Calculated properties

* trigonal PGO (space group No. 143): BLYP elastic constant C33 50.0 GPa, elastic constant C44 15.0 GPa, elastic constant C66 17.6 GPa; vs observed: C33 94.2 GPa (298 K, ultrasonic), C44 22.3 GPa (298 K, ultrasonic), C66 21.3 GPa (298 K, ultrasonic pulse superposition)